Computed values

Zn3CdCl8 (R-3m)
functional: DFT (LDA)
formation energy per atom: -1.32 eV atom⁻¹

MnAsPO₆ (P312, #149)
functional: DFT-PBEsol
formation energy per atom: -1.63 eV atom⁻¹

Ti₂Ni₂GeSi (Pmn2₁, #31)
functional: PET-OMat-S (machine-learned potential)
formation energy per atom: -0.74 eV atom⁻¹

ordered Cd₀.₂₅Hg₀.₇₅I₂ (Pmm2, #25)
functional: PBE+D3(BJ)
formation energy per atom: -0.63 eV atom⁻¹

Co₄Cu₇Si (P-43m, #215)
functional: DFT-PBE
formation energy per atom: 0.51 eV atom⁻¹

HfZrGe₂O₈ (Pm, #6)
functional: DFT-PBE
remark: doubtful: it includes the strain energy of another functional's geometry
formation energy per atom: -2.40 eV atom⁻¹

BaGaSn₄ (P3m1, #156)
functional: DFT-r2SCAN
formation energy per atom: -0.26 eV atom⁻¹

Ga₂AlP₃ (P3m1, #156)
functional: DFT-PBE
formation energy per atom: -0.49 eV atom⁻¹

ZnCdP2O6 (R3)
functional: PBE+D3
formation energy per atom: -1.53 eV atom⁻¹

ordered GaP₀.₂₅As₀.₇₅ (Cm, #8)
functional: DFT-PBE
formation energy per atom: -0.36 eV atom⁻¹

NaCl-type SrS
functional: PBE+D3(BJ)
formation energy per atom: -2.36 eV atom⁻¹
experiment: formation enthalpy -472.4 kJ/mol (298 K)

NaLiSrGeS4 (I-4)
functional: DFT-PBEsol
formation energy per atom: -1.23 eV atom⁻¹

YGaAlN₃ (Cc, #9)
functional: PET-MAD-S 1.6+D3(BJ) (machine-learned potential)
formation energy per atom: -1.40 eV atom⁻¹

ordered PtSi₀.₅Ge₀.₅ (Pmc2₁, #26)
functional: DFT-PBE
formation energy per atom: -0.54 eV atom⁻¹

Sb₂Se₂Te (R-3m, #166), 2D sheet, 1-layer slab
functional: r²SCAN+rVV10
remark: doubtful: it includes the strain energy of another functional's geometry
formation energy per atom: -0.14 eV atom⁻¹

Pb₄SnS₄Se (I4mm, #107)
functional: DFT-PBEsol
remark: doubtful: it includes the strain energy of another functional's geometry
formation energy per atom: -0.52 eV atom⁻¹

CaGa₂ (P6₃/mmc, #194)
functional: DFT (LDA)
remark: doubtful: it includes the strain energy of another functional's geometry
formation energy per atom: -0.57 eV atom⁻¹
experiment: formation enthalpy -0.402 eV per atom (give or take 0.05, at 298 K, by liquid-gallium solution calorimetry)

HfNb₂Zr₂N₅ (Cm, #8)
functional: SevenNet-0 (machine-learned potential)
formation energy per atom: -1.46 eV atom⁻¹

C14 Laves phase KAu2 (P63/mmc)
functional: DFT-PBE
formation energy per atom: -0.30 eV atom⁻¹

Co₂Ni₂GeSi₃ (Pm, #6)
functional: DFT-r2SCAN
remark: doubtful: it includes the strain energy of another functional's geometry
formation energy per atom: -0.39 eV atom⁻¹

HfNiAl (P-62m)
functional: DFT-PBE
remark: doubtful: it includes the strain energy of another functional's geometry
formation energy per atom: -0.64 eV atom⁻¹

Co6PdPtSi8 (R3)
functional: DFT-PBE
remark: doubtful: it includes the strain energy of another functional's geometry
formation energy per atom: -0.47 eV atom⁻¹

ScInGa₂O₆ (R3, #146)
functional: SevenNet-0 (machine-learned potential)
formation energy per atom: -2.19 eV atom⁻¹

SrHfRu2Ge2 (Pmn21)
functional: DFT-PBE
formation energy per atom: -0.36 eV atom⁻¹